First-principles data

crystal & symmetry & case & functional & remark & result & expt. \\
\hline
M'-yttrium tantalate & - & (010) surface, 5.4 Å thin film & DFT-PBEsol & - & surface energy 0.69 J/m² & - \\
Al$_{2}$AsGaSr & P3m1 & (11$\bar{2}$0) surface, 4.2 Å thin film & DFT (r2SCAN) & - & electron affinity 3.12 eV & - \\
SiTi$_{2}$Zn & Pmmm & - & DFT-PBE & doubtful & mean Fermi velocity 3.002 10⁵ m/s & - \\
hafnium titanate & Pc & - & PET-OMat-S (machine-learned potential) & - & volume 11.0 Å³ per atom & - \\
TiSnS4 & Imma & (110) surface, 5.1 Å film & PET-MAD-S 1.6 (machine-learned potential) & - & surface energy 0.39 J/m² & - \\
hafnium silicate & Cmmm & (010) surface, 13.0 Å thin film & DFT-PBEsol & - & calculated band gap 1.54 eV & bulk HfSiO4 (amorphous): band gap = 6.0 eV \\
Ge$_{2}$TiZr & P$\bar{6}$m2 & (11$\bar{2}$0) surface, 7.9 Å thin film & DFT (LDA) & - & work function 4.32 eV & - \\
Ge$_{5}$N$_{8}$Si & R$\bar{3}$m & neutral vacancy on the Ge sublattice (6-fold site), supercell size: 28 atoms & DFT-PBE & doubtful: the moment doesn't fit the electron count, so bands are partly filled on this k-mesh & net spin moment of the cell 1 μB; largest spin moment on one atom 0.133 μB & - \\
α-silicon nitride & - & N-site Ge (site 4 of 4), 1/16 substitution & revPBE+D3 & - & net spin moment of the cell 1 μB; largest spin moment on one atom 0.186 μB & - \\
Si$_{4}$TaTi & P2/c & (001) surface, 6.2 Å thin film & DFT-PBEsol & - & surface energy 2.75 J/m² & - \\
thallium bismuth selenide & R$\bar{3}$m & (11$\bar{2}$0) surface, 6.5 Å thin film & DFT-PBEsol & - & work function 4.39 eV & TlBiSe2 (R-3m): work function = 4.7 eV ((001) face, 300 K, He I photoemission with sample bias) \\
cadmium stannate & - & film with its surfaces parallel to the (010) planes, ca. 10 Å thick, outermost cadmium exchanged for zinc & DFT-PBEsol & - & mean distance to the nearest neighbour 2.036 Å; distance from a replaced site to the nearest atom of the rest of the film 1.908 Å & - \\